Calculated properties

lithium calcium aluminium fluoride (space group #163)
functional: vdW-DF3-opt2
C33: 107 GPa
C44: 52.5 GPa
C66: 38.8 GPa

tetragonal tin(II) oxide
functional: r2SCAN+rVV10
unit-cell parameter a: 3.794 Å
lattice constant c: 4.767 Å
experimental value: a = 3.802, c = 4.836 Å (litharge type (B10), 299 K)

B4C (space group Cm)
functional: r2SCAN0
remark: of the electrons alone, at long wavelengths
refractive index (RI): 2.52
double refraction: 0.0296
experimental value: B4C (R-3m): refractive index = 3.19 (at 18500 nm)

GdRu2 (space group P63/mmc)
functional: DFT-LDA
unit-cell parameter a: 5.167 Å
lattice constant c: 8.781 Å
experimental value: a = 5.271, c = 8.904 Å (MgZn2 type)

manganese bismuth telluride (space group #166)
functional: PBE0
remark: in its own antiferromagnetic order
magnetic moment: 0.00 μB per atom

La4Ni3O10 (space group Cmce)
functional: r2SCAN+U
ΔH_f: -2.72 eV atom⁻¹

BrCsI2Pb (space group #62)
functional: DFT (PBE)
ΔH_f: -1.14 eV atom⁻¹

half-Heusler PtSnTi
functional: PBE0
theoretical lowest direct bandgap: 2.90 eV

silver pyrovanadate (space group #61)
functional: DFT (PBE)
remark: it relaxed far from the starting structure
unit-cell parameter a: 11.523 Å
cell length b: 15.100 Å
lattice constant c: 18.939 Å

bismuth tellurium iodide (space group #156)
functional: r2SCANh
V/N: 40.2 Å^3/atom

α-gallium(III) fluoride
functional: HSE06 hybrid DFT
theoretical energy gap: 7.45 eV
experimental value: band gap = 9.8 eV

paraelectric antimony sulphoiodide, r2SCAN+rVV10 optimized structure
functional: G0W0 from r2SCAN
theoretical energy gap: 2.50 eV
experimental value: band gap = 1.88 eV